Computed values

As measured, CaS (Fm-3m) has a band gap of 4.43 eV (NaCl type, single crystal, 2 K, indirect, X conduction band to Γ valence band). GW (G₀W₀@PBE) gives rock-salt CaS [Fm-3m] a calculated band gap of 4.11 eV.
HSE06@PBE gives ordered Ge0.5Si0.5C [P-4m2] (+2% biaxial strain in the (100) plane, other dimensions held) a calculated band gap of 2.23 eV.
Experiment gives HGaO2 (Pnma) a band gap of 4.9 eV (nanostructure, UV-vis absorption). GLLB-SC gives HGaO2 [Pnnm] (on the lattice of HAlO2) a calculated band gap of 7.15 eV.
LDA gives TiOS [P213] a calculated band gap of 1.20 eV.
GGA-PBEsol gives layered LiCoO2 (remark: doubtful) a calculated band gap of 0.97 eV.
GGA-PBEsol predicts that SrSnGe [P-6m2] has a calculated band gap of 0.00 eV.
Measurements on unstrained LiF (Fm-3m) find a band gap of 13.7 eV (single crystal, optical absorption). HSE06@PBE predicts that LiF [Fm-3m] (+1% uniaxial strain along [001]) has a calculated band gap of 11.38 eV.
When unstrained BaS (rock salt, Fm-3m) is measured, the band gap is 3.8 eV. HSE gives rock-salt BaS [Fm-3m] (-2.4% biaxial strain in the (110) plane) a calculated band gap of 2.97 eV.
Measurements on unstrained SiC (3C, F-43m) find a band gap of 2.2 eV (298 K). GGA-PBEsol predicts that 3C-SiC (-3% uniaxial strain along [001]) has a calculated band gap of 0.83 eV.
When unstrained SrSe (NaCl type, Fm-3m) is measured, the band gap is 3.81 eV (single crystal, 2 K, indirect, X conduction band to Gamma valence band). GW (G₀W₀@PBEsol) gives B1 SrSe (+6.75% shear strain between [001] and [110]) a calculated band gap of 3.25 eV.
r²SCAN+rVV10 predicts that ZrIrSi3 [I4mm] (on the lattice of LaIrSi3) has a calculated band gap of 0.00 eV.
GGA-PBEsol gives α-BeSO4 (+2% biaxial strain in the (001) plane) a calculated band gap of 6.97 eV.
Experiment gives MgCNi3 (Pm-3m) a band gap of 0 eV (a metal, no gap). GGA-PBE gives MgCNi3 [Pm-3m] a calculated band gap of 0.00 eV.
PBE0@PBE gives CaBr2 [Pnnm] (on the lattice of CaCl2) a calculated band gap of 6.54 eV.
WC gives GaAl3Sb2As2 [P-4m2] a calculated band gap of 0.77 eV.
In experiments on ZnSe (P63mc), the band gap is 2.83 eV (wurtzite, 300 K, direct). WC predicts that wurtzite ZnSe [P63mc] has a calculated band gap of 1.25 eV.
When AlSb (F-43m) is measured, the band gap is 1.6 eV. WC gives cubic AlSb a calculated band gap of 1.13 eV.
GW (G₀W₀@PBE) gives rock-salt BaTe [Fm-3m] (+1.5% uniaxial strain along [001], other dimensions held) a calculated band gap of 2.51 eV.
Measurements on Rb3Sb (Fm-3m) find a band gap of 1.0 eV (β). HSE06@PBE predicts that cubic Rb3Sb has a calculated band gap of 1.19 eV.
GW (G₀W₀@PBE) gives antifluorite K2Se (at 3 GPa) a calculated band gap of 4.12 eV.
B3LYP gives nitratine (NaNO3) [R-3c] a calculated band gap of 5.28 eV.
LDA predicts that CaZn2P2 [P-3m1] has a calculated band gap of 0.64 eV.
As measured, unstrained TiAl (phase not stated) has a band gap of 0 eV (metallic, no gap). r²SCAN predicts that gamma-TiAl (+1.5% biaxial strain in the (001) plane) has a calculated band gap of 0.00 eV.
LDA gives TiAlN2 [P-4m2] a calculated band gap of 0.00 eV.